Ag₂HfS₂Se (space group #12), +1% uniaxial deformation along [010] / HSE06 / longest distance from Se to its first shell of neighbours: 3.118 Å / mean transverse strain: -0.331 %
Li₂HfF₆ (lithium hexafluorohafnate) (space group #162), under 9 GPa pressure / HISS+SOC / volume: 9.9 Å³ per atom [measured: Li2HfF6 (P-31m) at ambient pressure: volume 11.06 Å³/atom (293 K, diffraction)]